Computed values

TiVMo2O6 (R3, no. 146), scandium on the titanium site (Sc_Ti), 1 in 4
functional: r2SCAN+rVV10
remark: doubtful
net spin magnetisation per cell: 5.016 μB
maximum spin magnetic moment on a single atom: 1.700 μB

SnSi6Ge7 (Cm), Bi substituting for Ge (site 7 of 7), 1 in 21
functional: r2SCAN meta-GGA
a: 17.35 Å
cell length b: 4.013 Å
lattice constant c: 9.767 Å
average of the 4 shortest interatomic distances from the doping site: 2.668 Å
per-atom volume change ΔV/V_0: 1.500 %

B-tantalum(V) oxide (C2/c, no. 15), zinc on the tantalum site (Zn_Ta), 1 in 12
functional: HSE06 hybrid DFT
theoretical widest gap in the density of states around E_F: 2.262 eV
theoretical E_gap (HOMO-LUMO): 2.069 eV
net spin magnetisation per cell: 3 μB
maximum spin magnetic moment on a single atom: 1.383 μB
observed: undoped Ta2O5 (phase not stated): band gap 3.9 eV

Mn2Pd3 (I4/mmm, no. 139)
functional: DFT-LDA
remark: not the ground state
average DOS within approximately ±0.2 eV of the Fermi level: 0.578 states/eV per atom
spin polarization near E_F: -17.62 %
maximum spin magnetic moment on a single atom: 3.770 μB
observed: Mn2Pd3 (phase not stated): ordered moment 4.3 μB (for Mn, neutron diffraction)

PtNiSi (P4/nmm, no. 129)
functional: r2SCAN+rVV10
average DOS within approximately ±0.2 eV of the Fermi level: 0.107 states/eV per atom

Ti3Si5C8 (Pm, no. 6), aluminum on the silicon site (Al_Si) (site 4 of 5), 1 in 10
functional: DFT (PBEsol)
remark: doubtful: the moment doesn't fit the electron count, so bands are partly filled on this k-mesh
net spin magnetisation per cell: 0.805 μB
maximum spin magnetic moment on a single atom: 0.115 μB

Ti2NiZn5 (I4/mmm, no. 139), (100) surface plane, 5.7 Å film
functional: HSE06 hybrid DFT
theoretical VBM–CBM gap: 0.0 eV

In3BiSe (P21/m, no. 11), (010) surface plane, 8.9 Å film
functional: HSE06 hybrid DFT
remark: doubtful: it includes the strain energy of another functional's geometry
surface energy σ: 0.2 J m⁻²

In5Al3As4Sb4 (R3m, no. 160), neutral oxygen interstitial defect (O_i), 48-atom cell
functional: HISS
theoretical widest gap in the density of states around E_F: 0.462 eV
theoretical E_gap (HOMO-LUMO): 0.462 eV

barite-type barium chromate
functional: HSE06 hybrid DFT
atomic volume: 16 A^3/atom
observed: volume 15.38 Å³/atom (diffraction)

Mg2HfO4 (C2/m), (010) surface, 8.2 Å film
functional: DFT-LDA
E_vac − E_CBM: 3.1 eV

SnSi2 (P2/m), N substituting for Si (site 2 of 4), 1 in 16
functional: GAM
remark: doubtful: the moment doesn't fit the electron count, so bands are partly filled on this k-mesh
net spin magnetisation per cell: 0.723 μB
maximum spin magnetic moment on a single atom: 0.160 μB

Ni2Cu (C2/c, no. 15), (110) surface plane, 10.7 Å film
functional: HSE06 hybrid DFT
remark: doubtful: the cells may be in different spin or electronic states, so their differences needn't come from the stated change
average DOS within approximately ±0.2 eV of the Fermi level: 0.223 states/eV per atom
spin polarization near E_F: -7.65 %
maximum spin magnetic moment on a single atom: 1.016 μB

MgRhCo2C (P4/mmm, no. 123), neutral magnesium antisite on the rhodium site (Mg_Rh), 30-atom cell, from the pure elements
functional: DFT-LDA
remark: doubtful: it includes the strain energy of another functional's geometry
ΔE_f: 0.7 eV

Sc4SbAs3O12 (R3m)
functional: r2SCAN meta-GGA
E_form: -2.5 eV/atom

Mg2CdS2Se (Cmc21, no. 36), gold on the magnesium site (Au_Mg), 1 in 12
functional: SevenNet-l3i5 (machine-learned potential)
energy of substitution: 3.3 eV